Simulation summary

In the lab, C13H9NSe (P212121) shows a = 5.888, b = 8.761, c = 20.308 Å (163 K, diffraction, on the paper's own axes). C<sub>13</sub>H<sub>9</sub>NSe (space group P2<sub>1</sub>2<sub>1</sub>2<sub>1</sub>, No. 19) (at 4 GPa) was studied in r²SCAN+D3(BJ), where its lattice constant a equals 5.452 Å, its lattice constant b equals 8.362 Å, its lattice constant c equals 18.41 Å, its density equals 2.044 g/cm³, its mean distance to the nearest neighbour equals 1.171 Å and its shortest distance from C to its first shell of neighbours equals 1.076 Å.
Ga<sub>2</sub>ZnAu (space group Cmcm, No. 63) was studied in r2SCAN, where its lattice constant a equals 3.925 Å, its lattice constant b equals 8.928 Å, its lattice constant c equals 7.936 Å, its density equals 9.597 g/cm³ and its mean distance to the nearest neighbour equals 2.537 Å.
UYO<sub>4</sub> (space group P4/mmm, No. 123) (+2.4% biaxial strain in the (001) plane) was studied in PBEsol, where its lattice constant a equals 3.825 Å, its lattice constant c equals 5.244 Å, its density equals 8.463 g/cm³, its mean distance to the nearest neighbour equals 2.297 Å, its shortest distance from Y to its first shell of neighbours equals 2.352 Å and its longest distance from Y to its first shell of neighbours equals 2.352 Å.
In<sub>4</sub>Cu<sub>3</sub>Ni<sub>5</sub> (space group P3m1, No. 156) was studied in r2SCAN, where its lattice constant a equals 4.260 Å, its lattice constant c equals 10.62 Å, its density equals 9.382 g/cm³, its mean distance to the nearest neighbour equals 2.576 Å, its shortest distance from Cu to its first shell of neighbours equals 2.523 Å and its longest distance from Cu to its first shell of neighbours equals 3.074 Å.
In the lab, LiO (P63/mmc) shows a = 3.142, c = 7.65 Å (experimental geometry quoted from Föppl) and a density of 2.31 g/cm³. Within r2SCAN, Föppl-structure lithium peroxide (started as P63/mmc) is found to have a lattice constant a of 3.105 Å, a lattice constant c of 7.580 Å, a density of 2.408 g/cm³, a mean distance to the nearest neighbour of 1.786 Å and a shortest distance from Li to another atom of 1.951 Å.
VPSe (space group Immm, No. 71) (+2.25% biaxial strain in the (001) plane) was studied in r2SCAN, where its lattice constant a equals 3.448 Å, its lattice constant b equals 4.827 Å, its lattice constant c equals 11.53 Å, its density equals 5.566 g/cm³, its mean distance to the nearest neighbour equals 2.503 Å and its shortest distance from V to its first shell of neighbours equals 2.528 Å.
Within r2SCAN, Pt<sub>4</sub>Sr<sub>3</sub>BaTe<sub>4</sub> (space group C2/m, No. 12) is found to have a lattice constant a of 19.41 Å, a lattice constant b of 4.621 Å, a lattice constant c of 7.999 Å, a density of 8.589 g/cm³, a mean distance to the nearest neighbour of 2.917 Å and a β of the conventional cell of 114.3 °.
Within r2SCAN, Zn<sub>2</sub>OS (space group I-42d, No. 122) is found to have a lattice constant a of 4.962 Å, a lattice constant c of 9.922 Å, a density of 4.862 g/cm³ and a mean distance to the nearest neighbour of 2.082 Å.
In the lab, Zn4RbAs3 (P4/mmm) shows a = 4.171, c = 10.355 Å (200 K, diffraction). Within PBEsol, Zn<sub>4</sub>RbAs<sub>3</sub> (space group P4/mmm, No. 123) is found to have a lattice constant a of 4.134 Å, a lattice constant c of 10.22 Å, a density of 5.436 g/cm³, a mean distance to the nearest neighbour of 2.645 Å, a shortest distance from As to its first shell of neighbours of 2.489 Å and a longest distance from As to its first shell of neighbours of 2.623 Å.
Within r2SCAN, NiRu3Co2 (space group Amm2) (+3% biaxial strain in the (100) plane) is found to have a lattice constant a of 4.060 Å, a lattice constant b of 2.708 Å, a lattice constant c of 13.90 Å, a density of 10.42 g/cm³, a mean distance to the nearest neighbour of 2.545 Å and a shortest distance from Ru to its first shell of neighbours of 2.543 Å.
In5Al3As4Sb4 (space group R3m) was studied in r2SCAN, where its lattice constant a equals 4.374 Å, its lattice constant c equals 85.71 Å, its density equals 5.058 g/cm³ and its mean distance to the nearest neighbour equals 2.617 Å.
Within r²SCAN+D3(BJ), Pt<sub>3</sub>Sn<sub>2</sub>S<sub>5</sub>Se<sub>5</sub> (space group P3m1, No. 156) (at 2 GPa) is found to have a lattice constant a of 3.668 Å, a lattice constant c of 26.54 Å, a density of 7.400 g/cm³, a mean distance to the nearest neighbour of 2.509 Å, a shortest distance from S to its first shell of neighbours of 2.420 Å and a longest distance from S to its first shell of neighbours of 2.576 Å.
SiSn (space group P3m1, No. 156) was studied in r2SCAN, where its lattice constant a equals 4.248 Å, its lattice constant c equals 34.78 Å, its density equals 4.484 g/cm³, its mean distance to the nearest neighbour equals 2.601 Å and its shortest distance from Sn to another atom equals 2.599 Å.
Within HSE06, InTlNa<sub>2</sub>Br<sub>4</sub> (space group Imma, No. 74) is found to have a lattice constant a of 9.007 Å, a lattice constant b of 9.019 Å, a lattice constant c of 12.75 Å, a density of 4.393 g/cm³ and a mean distance to the nearest neighbour of 3.121 Å.
SnGe2STe2 (space group P-3m1) (at 2 GPa) was studied in r2SCAN, where its lattice constant a equals 4.130 Å, its lattice constant c equals 10.14 Å, its density equals 6.114 g/cm³, its mean distance to the nearest neighbour equals 2.871 Å, its shortest distance from Sn to its first shell of neighbours equals 3.103 Å and its longest distance from Sn to its first shell of neighbours equals 3.103 Å.
In the lab, TiCr2AlC2 (P63/mmc) shows a = 2.926, c = 17.867 Å (295 K, powder X-ray diffraction) and a density of 5.04 g/cm³ (ceramic). chromium titanium aluminum carbide (space group P6<sub>3</sub>/mmc, No. 194) was studied in PBEsol, where its lattice constant a equals 2.879 Å, its lattice constant c equals 17.68 Å, its density equals 5.307 g/cm³ and its mean distance to the nearest neighbour equals 2.096 Å.
ReMo<sub>3</sub>Se<sub>4</sub>Te<sub>4</sub> (space group Pm, No. 6) was studied in r²SCAN+rVV10, where its lattice constant a equals 5.969 Å, its lattice constant b equals 3.383 Å, its lattice constant c equals 13.69 Å, its density equals 7.812 g/cm³, its mean distance to the nearest neighbour equals 2.592 Å and its β of the conventional cell equals 90.02 °.
AlTa<sub>4</sub>Ge (space group I422, No. 97) was studied in r2SCAN, where its lattice constant a equals 6.283 Å, its lattice constant c equals 5.120 Å, its density equals 13.53 g/cm³ and its mean distance to the nearest neighbour equals 2.646 Å.
Within r2SCAN, RhCoRu<sub>6</sub>Sc<sub>8</sub> (space group Cmmm, No. 65) (+3% uniaxial strain along [010]) is found to have a lattice constant a of 6.327 Å, a lattice constant b of 13.14 Å, a lattice constant c of 6.338 Å, a density of 7.111 g/cm³, a mean distance to the nearest neighbour of 2.768 Å and a shortest distance from Ru to its first shell of neighbours of 2.761 Å.
Within r2SCAN, W<sub>5</sub>MoNb (space group Cm, No. 8) (+1.5% biaxial strain in the (001) plane) is found to have a lattice constant a of 7.925 Å, a lattice constant b of 4.573 Å, a lattice constant c of 6.881 Å, a density of 15.99 g/cm³, a mean distance to the nearest neighbour of 2.701 Å and a shortest distance from Nb to its first shell of neighbours of 2.733 Å.
As measured, unstrained Li2BaCd2Ge2 (R-3m) has a = 4.593, c = 26.119 Å (single crystal, 200 K, single-crystal X-ray diffraction). Within PBEsol, Li2BaCd2Ge2 (space group R-3m) (+2% uniaxial strain along [1-100]) is found to have a lattice constant a of 4.613 Å, a lattice constant c of 25.73 Å, a density of 5.553 g/cm³, a mean distance to the nearest neighbour of 2.807 Å, a shortest distance from Cd to its first shell of neighbours of 2.696 Å and a longest distance from Cd to its first shell of neighbours of 2.821 Å.
Fe8Ag (space group I4/mmm) was studied in PBEsol, where its lattice constant a equals 8.569 Å, its lattice constant c equals 2.891 Å, its density equals 8.677 g/cm³, its mean distance to the nearest neighbour equals 2.400 Å, its shortest distance from Fe to its first shell of neighbours equals 2.303 Å and its longest distance from Fe to its first shell of neighbours equals 3.017 Å.
Within r²SCAN+D3(BJ), SnTaHfTe<sub>6</sub> (space group P3m1, No. 156) (+3% uniaxial strain along [1-100]) is found to have a lattice constant a of 4.011 Å, a lattice constant c of 20.17 Å, a density of 7.492 g/cm³, a mean distance to the nearest neighbour of 2.872 Å, a shortest distance from Te to its first shell of neighbours of 2.835 Å and a longest distance from Te to its first shell of neighbours of 2.928 Å.
Within r2SCAN, PdZr<sub>3</sub>Hf<sub>3</sub>Sb<sub>2</sub> (space group P-62m, No. 189) (+3% biaxial strain in the (0001) plane) is found to have a lattice constant a of 8.019 Å, a lattice constant c of 3.593 Å, a density of 9.618 g/cm³, a mean distance to the nearest neighbour of 2.878 Å, a shortest distance from Zr to its first shell of neighbours of 3.028 Å and a longest distance from Zr to its first shell of neighbours of 3.593 Å.